According to MACE-MPA-0 (machine-learned potential), BaZnSi (P6_3/mmc, hexagonal) (-1.2% biaxial strain in the (10-10) plane) has a volume per atom of 26.9 Å^3/atom. Measurements on unstrained BaZnSi (P63/mmc) find a volume of 26.90 Å³/atom (diffraction).
At the TM level, Mg6TiSe8 (Fm-3m, cubic) shows a volume per atom of 21.0 Å^3/atom.
According to r2SCAN+rVV10, Mo2CrRuN4 (P-3m1, trigonal) has a volume per atom of 9.4 Å^3/atom.
At the PBEsol level, Sc2AlSe (R3m, rhombohedral) shows a volume per atom of 20.7 Å^3/atom.